Computed values

With GW (G0W0@PBE), we obtain for AlGaSb2 (No. 156) a calculated band gap of 0.84 eV. With SCAN, we obtain for La2O9Ti3Y (No. 164) a calculated band gap of 0.00 eV. With PBE0@PBE, we obtain for Ge3Si5 (No. 8) a calculated band gap of 1.62 eV. With HSE06@PBE, we obtain for Ga2S3 (No. 44) a calculated band gap of 2.70 eV. When Ga2S3 (α) is measured, the band gap is 3.42 eV (77 K, transmission and reflectivity). With GLLB-SC, we obtain for AlGa2InP4 (No. 8) (under biaxial strain of -1% in the (010) plane) a calculated band gap of 2.39 eV. With r2SCAN, we obtain for Ag5Ba (No. 191) (lattice parameters set to BaPt5 values) a calculated band gap of 0.00 eV. With PBE, we obtain for AlIn2N4Sc (No. 8) a calculated band gap of 1.14 eV. Calculations on rutile O2Ti (under biaxial strain of -1.5% in the (001) plane) with GFN1-xTB (tight binding) yield a calculated band gap of 1.45 eV. In the lab, unstrained O2Ti (rutile, P42/mnm) shows a band gap of 3.0 eV (direct). Calculations on InGaCdO4 (R3m) (+6.75% shear strain between [1-100] and [11-20]) with PBEsol+D3(BJ) yield a calculated band gap of 0.49 eV. Calculations on O2Si (No. 141) with r2SCAN+D3(BJ) yield a calculated band gap of 6.67 eV. Experimentally, O2Si (quartz, P3121) has a band gap of 9.0 eV (approximate). Calculations on CsAsF6 (R-3) with PBEsol yield a calculated band gap of 5.36 eV. Calculations on InSb3Te6 (No. 8) (+3.6% shear, axes [001] and [010]) with PBEsol+D3(BJ) (remark: doubtful: the gap is so narrow that the bands may be crossed or inverted) yield a calculated band gap of 0.14 eV. With PBE+D3(BJ), we obtain for As2GaIn2Sb (No. 8) a calculated band gap of 0.00 eV. With HSE06, we obtain for As3BGa2 (No. 156) a calculated band gap of 0.58 eV. Calculations on HfO4Zr (No. 115) (under biaxial strain of +2% in the (001) plane) with HSE06@PBE yield a calculated band gap of 5.88 eV. Calculations on cubic BaO3Zr (uniaxial [111] strain of +1.6%) with r2SCAN yield a calculated band gap of 3.76 eV. Measurements on unstrained BaO3Zr (Pm-3m) find a band gap of 4.97 eV (powder, 295 K, diffuse reflectance). With RPBE, we obtain for NaNbO3 (No. 160) (+2.4% (0001) biaxial strain, out-of-plane dimension fixed) a calculated band gap of 2.51 eV. In experiments on unstrained NaNbO3 (perovskite, Pbcm), the band gap is 3.3 eV. With PBEsol, we obtain for A15 Cr3Ge (uniaxial [110] strain of -1%) a calculated band gap of 0.00 eV. When unstrained Cr3Ge (A15, Pm-3n) is measured, the band gap is 0 eV (a metal, no gap). With r2SCAN, we obtain for CrNiSe2 (No. 164) (under 2.5 GPa pressure) a calculated band gap of 0.00 eV. Calculations on MnSe3Sn (No. 146) (uniaxial [0001] strain of -2%) with PBE yield a calculated band gap of 0.00 eV. Calculations on AlB7N8 (Pmm2) with GFN1-xTB (tight binding) (remark: doubtful: it relaxed to a cell whose proportions differ from the given one's by over 8%) yield a calculated band gap of 0.28 eV. With HSE06@PBE, we obtain for LaNO2Zr (No. 51) a calculated band gap of 2.55 eV. Measurements on LaNO2Zr (Pnma) find a band gap of 2.8 eV. Calculations on CuH2Li (No. 123) with WC yield a calculated band gap of 0.00 eV. Calculations on Mg2O6SiSn (No. 146) with r2SCAN yield a calculated band gap of 4.05 eV. With LDA, we obtain for Na2O (No. 224) a calculated band gap of 0.62 eV. Calculations on Ge7Si (No. 156) (uniaxial [11-20] strain of -2.25%, laterally clamped) with GFN1-xTB (tight binding) yield a calculated band gap of 0.00 eV. Calculations on C2Nb3V (No. 156) (+2.4% shear, axes [0001] and [11-20]) with WC yield a calculated band gap of 0.00 eV. Calculations on AlIn2Sb3 (No. 9) with RPBE yield a calculated band gap of 0.36 eV. Calculations on MoSSe3Ti (No. 156) with r2SCAN yield a calculated band gap of 0.00 eV. Calculations on Ti3Co3Ge2Si (P-6) (-1.5% biaxial strain in the (10-10) plane) with WC yield a calculated band gap of 0.00 eV. With r2SCAN+D3(BJ), we obtain for β-In2Se3 a calculated band gap of 0.28 eV. Experiment gives In2Se3 (R-3m) a band gap of 1.31 eV (β). Calculations on GeN8Si5 (No. 6) with HSE06@PBE yield a calculated band gap of 5.45 eV.